Calculated properties

We ran r²SCAN on the (0001) face of AlZn (R-3m) and found that its adsorption energy of Cl by the try's functional is -1.14 eV, its adsorption energy of OH by the try's functional is -0.92 eV and its adsorption energy of Cl less that of OH by the try's functional is -0.22 eV.
We ran RPBE on the (001) face of ZnCuNi (P2/m) and found that its adsorption energy of H by RPBE is -0.42 eV.
When K4Ti2PO4F9 (P21/c) is calculated with DD-r2SCANH, the excess of the least direct gap over the band gap by DD-r2SCANH is 0.00 eV.
We ran r²SCAN on enargite-type Cu3PSe4 and found that its energy of formation is -0.21 eV/atom.
We ran r²SCAN on Re2P (Pnma) and found that its energy of formation is -0.31 eV/atom.
We ran GGA-PBE on SrTh2Pt3 (Cmcm) and found that its density is 12.27 g/cm³, its energy above competing phases is -26 meV/atom, its cohesive energy is 6.24 eV/atom and its states at Fermi level is 0.68 per eV per atom.
When RhLiCs2I6 (P-3m1) is calculated with r2SCAN+rVV10, the net moment is 0.00 μB/atom.
When Na2CN2 (C2/m) (ion: Na, by: vacancy, directions: 3) is calculated with r2SCAN (on a learned potential's structures, which DFT didn't relax again where its forces were small, with any size correction from that potential's own relaxations), the migration barrier for Na by vacancies in all three directions is 0.44 eV.
We ran r²SCAN on SrNb2O11P2 (C2) (spin-paired calculation) and found that its density is 3.99 g/cm³ and its cohesive energy is 6.13 eV/atom.
We ran GGA-PBE on the (001) face of SnLa3 (I4/mmm) and found that its surface energy is 0.70 J/m2.
We ran r²SCAN on Cu3TaTe4 (P-43m) and found that its calculated band gap is 1.32 eV.
When calcite CaCO3 is calculated with r²SCAN, the volume is 12.3 Å³/atom. As measured, it has a volume of 12.27 Å³/atom (diffraction).
We ran GGA-PBE on the (1-10) face of Li2Cs7Si2O8 (P-1) and found that its surface energy is 0.07 J/m2.
When the (011) face of OsRe (Pmma) is calculated with r²SCAN, the work function is 4.79 eV.
We ran r2SCAN+rVV10 on NbCsO3 (R-3) and found that its net moment is 0.00 μB/atom.
We ran GGA-PBEsol on Ga2Lu (Imma) and found that its energy of formation is -0.61 eV/atom.